Computed values

monoclinic K2Si4O9 [C2] / r2SCAN+rVV10 / formation energy from the elements: -2.87 eV per atom [lab value: K2Si4O9 (P-1): formation enthalpy = -4310 kJ/mol, or -2.98 eV/atom (298 K, thermochemical tables)]
tetragonal Hf2CuSb3 [P-4m2], (110) surface plane / DFT-PBE / surface formation energy: 0.58 J m⁻²
Ir3Ag/Ir(111) / RPBE with the computational hydrogen electrode / η(ORR): 1.00 V / η_HER: 0.26 V
InSe: monolayer InSe with 1 Au and 2 O added, and 1 Se removed, structure 43001a / our DFT code (PBEsol) / energy relative to the initial configuration: -3.37 eV
substitutional carbon complex occupying B(0,-1), B(0,0), B(2,1), N(0,-1), N(0,1) and N(1,0) in hexagonal boron nitride strained by (+1, +1)% / our DFT code (HSE06) / total HR factor (S): 3.31 / Stark difference dipole: 16.9 D / triplet level above the ground state: 1.31 eV
trigonal ThTe2 [P-3m1] / DFT-PBEsol / net spin moment: 0.00 μ_B/atom
CaPd6Bi [I4/mmm] / DFT-r2SCAN / formation energy from the elements: -0.38 eV per atom
orthorhombic La4NiN [Cmcm] / DFT-r2SCAN / ρ: 6.44 g/cm³ / energy relative to competing phases: 45 meV/atom / cohesive energy: 4.77 eV per atom / DOS at EF: 0.91 per eV per atom
⅔ H + ⅓ I on Si(111) at −2% strain / our DFT code (LDA) / energy change upon grafting: -0.284 eV per site / ionization potential: 4.88 eV / EA: 4.62 eV
La4Ni2ZnSn [I4/mcm] / DFT-r2SCAN (remark: the magnetic order is undecided) / site magnetic moment (max.): 0.12 μB / μ0M: 0.01 T / unsigned degree of spin polarisation at EF: 0.0 % / energy advantage of parallel spin alignment over the best alternative arrangement: 0.7 meV per magnetic atom
orthorhombic Pb2LaO3I [Pmma] / r2SCAN+rVV10 / formation energy from the elements: -2.06 eV per atom
Pb5V3O12Cl [P63/m] / DFT-HSE06 / calculated smallest direct gap: 3.98 eV [lab value: band gap = 2.99 eV (powder, diffuse reflectance)]
monoclinic Mg4PdO6 [C2/m] / DFT-r2SCAN / volume per atom: 10.3 Å^3/atom
orthorhombic VCoB3 [Cmcm] / DFT-r2SCAN / net spin moment: 0.00 μ_B/atom
fluorite-type BaBr2 [Fm-3m] / DFT-r2SCAN / ρ: 4.28 g/cm³ / energy relative to competing phases: -830 meV/atom / cohesive energy: 4.11 eV per atom [lab value: BaBr2 (Pnma): density = 4781 kg/m³, or 4.781 g/cm³ (297 K), cohesive energy = 4.04 eV per atom (heats of formation)]
spinel Li2ZnCl4 / DFT-r2SCAN / hole polaron level depth (ε_pol − E_VBM): 2.65 eV / self-trapping energy for holes: 0.88 eV
tetragonal CdBeTe2 [I-42d] / DFT-HSE06 / calculated smallest direct gap: 2.67 eV
ZnSiCl [P-3m1], start: r²SCAN / G0W0@r2SCAN / minimum over k of Ec(k) − Ev(k) in r2SCAN-based G0W0: 1.86 eV / direct QP gap minus fundamental QP gap (G_0W_0 from r2SCAN): 0.00 eV
silicon containing 10^16.1 In atoms/cm³ and 10^20 Sn atoms/cm³ as grown in a 10^0 bar hydrogen ambient at 550 °C / VASP (PBEsol with hybrid band edges) / common logarithm of the number of holes per cubic centimeter: 16.07 / EA − EV: 0.0977 eV / dopant chemical potential relative to saturation: 0.445 eV
triclinic CsS3 [P-1] / r2SCAN+rVV10 / volume per atom: 30.1 Å^3/atom [lab value: volume = 30.64 Å³/atom (diffraction)]
ZrTiN2 [R-3m], compare: mixture / DFT-PBEsol / PBEsol equilibrium volume: 10.55 Å^3/atom / E_form at the PBEsol level: -1.877 eV per atom
orthorhombic TlCuThSe3 [Cmcm] / PET-MAD corrected by r2SCAN+rVV10, by classical dynamics (remark: an upper limit) / log Dtr (or upper bound) for Cu in the ideal lattice at T = 600 K: -8.26 log₁₀ of cm²/s / log10 partial ionic conductivity of copper at 600 K with no defects introduced (DFT-corrected force-field MD, value or upper bound): -4.00 S/cm
slab of Rh3Ru on Pt(111) with an interlayer of ruthenium (strained by +0.5%) / RPBE with the computational hydrogen electrode / η(ORR): 1.53 V
orthorhombic LaNiGa2 [Cmcm], (010) surface plane / RPBE (remark: on (010), nearest to Ga and La) / dissociative adsorption barrier of gas-phase NH3 (RPBE): 0.24 eV / RPBE energy barrier for NH3 dissociation from the molecularly adsorbed state: 0.80 eV / NH3 dissociation TS energy (RPBE): 0.24 eV / RPBE energy of NH3 fragments coadsorbed on neighboring sites: -1.07 eV
trigonal Hf2CoCuGe2 [P3m1] / DFT-r2SCAN / formation energy from the elements: -0.58 eV per atom
cubic YScPd2 [Fm-3m], (331) surface plane / r2SCAN+rVV10 / surface formation energy: 1.47 J m⁻²
orthorhombic CuHgCl3 [C2221] / r2SCAN+rVV10 / ρ: 5.05 g/cm³ / cohesive energy: 2.46 eV per atom
rhombohedral Rb5TeCl3 [R3m] / DFT-r2SCAN / volume per atom: 38.6 Å^3/atom
Na6ZnS4 [P63mc] / DFT-r2SCAN / volume per atom: 21.4 Å^3/atom
orthorhombic ZrCuSi2 [Imm2], NM calculation / DFT-r2SCAN / formation energy from the elements: -0.48 eV per atom
tetragonal Tc2Al2GeSi [P4mm] / DFT-r2SCAN / volume per atom: 13.8 Å^3/atom
tetragonal RbIr2Ge2 [I4/mmm] / DFT-r2SCAN / ρ: 9.02 g/cm³ / cohesive energy: 4.87 eV per atom / DOS at EF: 0.39 per eV per atom